Within r2SCAN+D4, MgZn6O7 in Imm2 (+1% biaxial strain in the (001) plane) is found to have a reciprocal of the direction-averaged inverse hole effective mass of 0.660 m0.
Within DFT (PBE), YCrB₃C in Pbam is found to have a unit-cell edge length a of 5.779 Å, a lattice constant b of 11.06 Å and a unit-cell edge length c of 3.501 Å.
GaAlNSb in R3m was studied in optB86b-vdW (remark: doubtful), where its density of states N(E) averaged over approximately EF ± 0.2 eV equals 0.250 states/eV per atom and its avg. Fermi velocity vF equals 8.896 10⁵ m/s.
Ga₂AlP₃ in Cmc2₁ ((100) in-plane biaxial strain of +2.4%) was studied in HSE06@PBE, where its calculated band-gap energy equals 2.04 eV.
Within DFT (PBE), Sc3TaO7 in C2221 (+2% biaxial strain in the (001) plane, other dimensions held) is found to have a reciprocal of the direction-averaged inverse hole effective mass of 1.551 m0, a strain energy Es of 8.462 meV/atom and an avg. in-plane stress (+ = tension) of 5.794 GPa.
InNbC₂ in P6₃mc was studied in DFT (PBE), where its reciprocal of the direction-averaged inverse hole effective mass equals 0.697 m0.
ScInSi2O7 in C2 was studied in HSE03, where its calculated band-gap energy equals 4.96 eV.
AgTlSe₂ in P3m1 was studied in DFT (r2SCAN), where its density of states N(E) averaged over approximately EF ± 0.2 eV equals 0.238 states/eV per atom and its avg. Fermi velocity vF equals 2.700 10⁵ m/s.
Within DFT (PBEsol), InAlO3 in Cm (on the lattice of GaAlO3) is found to have a me* of 0.30 m0.
Within DFT (PBE), IrNi2Au in Pmmm (at 4.5 GPa) is found to have a calculated band-gap energy of 0.00 eV.
ScAlSi₂O₇ in C2 was studied in DFT (PBE) (remark: doubtful: it includes the strain energy of another functional's geometry), where its ΔEf equals -2.93 eV/atom.
Pb₂Si₆C₇Ge in P3m1 ((0001) in-plane biaxial strain of -2.4%) was studied in GFN1-xTB (tight binding), where its volume per atom equals 13.8 Å³/atom.
Within DFT (PBE), SrSnO₃ in P4/mbm ((001) in-plane biaxial strain of -1.5%) is found to have a strain along the (001) plane normal of 1.101 %.
corundum-type Ti₂O₃ in R-3c (uniaxial strain ∥ [0001]: +1%) was studied in GFN1-xTB (tight binding), where its density of states N(E) averaged over approximately EF ± 0.2 eV equals 1.825 states/eV per atom, its strain energy Es equals 0.652 meV/atom and its σ_uniaxial (tensile > 0) equals 1.430 GPa.
Within DFT (PBEsol), hexagonal-diamond Ge in P63/mmc (remark: without LO-TO splitting) is found to have a highest Γ-point phonon frequency of 289 cm^-1. Experimentally, it has a highest zone-centre phonon of 299 cm⁻¹ (4-layer polytype, powder, Raman).
Within DFT (PBEsol), YSc₂N₃ in P-3m1 ((0001) in-plane biaxial strain of -3%) is found to have a volume per atom of 11.7 Å³/atom.
Within DFT (PBE), PtNi₂ in I4/mmm is found to have a magnetic moment of 0.55 μB/atom.
Within PET-OMat-S (machine-learned potential), Mg5SSe4 in R3m is found to have a single-crystal elastic constant C44 of 13.39 GPa, a νH of 0.347, a longitudinal sound velocity vl (polycrystalline) of 4.742 km s⁻¹, a vt (polycrystal) of 2.293 km s⁻¹ and a Debye temperature ΘD from the average sound velocity of 258.4 K.
Within PET-OMAD-S+D3(BJ) (machine-learned potential), In₂Al₄AsPSb₄ in P3m1 is found to have a minimum optical phonon frequency ω_min at the Γ point (imaginary modes negative) of 23.87 cm^-1.
MoHg6 in Fm-3m was studied in TPSS (remark: doubtful), where its density of states N(E) averaged over approximately EF ± 0.2 eV equals 0.371 states/eV per atom.
TlSe in I4/mcm (lattice fixed to that of TlTe) was studied in DFT (PBE) (remark: doubtful), where its density of states N(E) averaged over approximately EF ± 0.4 eV equals 0.375 states/eV per atom.
Within DFT (PBEsol), PbTiO₃ in P4mm ((001) in-plane biaxial strain of +1.2%) is found to have a volume per atom of 12.6 Å³/atom. Experiment gives unstrained PbTiO3 (P4mm) a volume of 12.68 Å³/atom (298 K, diffraction).
Within DFT (r2SCAN), cubic Laves phase LuAl₂ ((001)-plane biaxial strain: +1.5%, cell clamped out of plane) is found to have a calculated band-gap energy of 0.00 eV. When unstrained LuAl2 (C15 (Cu2Mg type), Fd-3m) is measured, the band gap is 0 eV (a metal, no gap).
Within DFT (PBEsol), W₂MoO₉ in Cmmm ((001) in-plane biaxial strain of +1.5%) (remark: doubtful: the gap is so narrow that the bands may be inverted) is found to have a me* of 0.23 m0.
ordered In₀.₅Al₀.₅Sb in Cm was studied in PET-MAD-S 1.6 (machine-learned potential), where its volume per atom equals 32.1 Å³/atom.
Within revTPSS, a free-standing 2D crystal of ordered W₀.₅Mo₀.₅O₃ (-1.5% equibiaxial in-plane strain) (remark: doubtful) is found to have a valence band maximum below the vacuum level of 8.16 eV.
Si₂C₃ in I-4m2 was studied in DFT (r2SCAN), where its calculated band-gap energy equals 1.52 eV.
NbMoCo4 in F-43m (+3% uniaxial strain along [111]) was studied in DFT (LDA), where its density of states N(E) averaged over approximately EF ± 0.2 eV equals 1.751 states/eV per atom.
Within DFT (LDA), WO₂ in R3m is found to have an energy per atom referenced to the P63/mmc structure of -0.07 meV/atom.
Ba₂SrO₃ in P-3m1 (at p = 1 GPa) was studied in PW91, where its volume per atom equals 20.1 Å³/atom.
Within PET-OMat-S (machine-learned potential), spinel MnIn₂O₄ is found to have a volume per atom of 13.8 Å³/atom.
Within mBJ, GaAl5N6 in R32 is found to have a calculated smallest direct gap of 3.961 eV.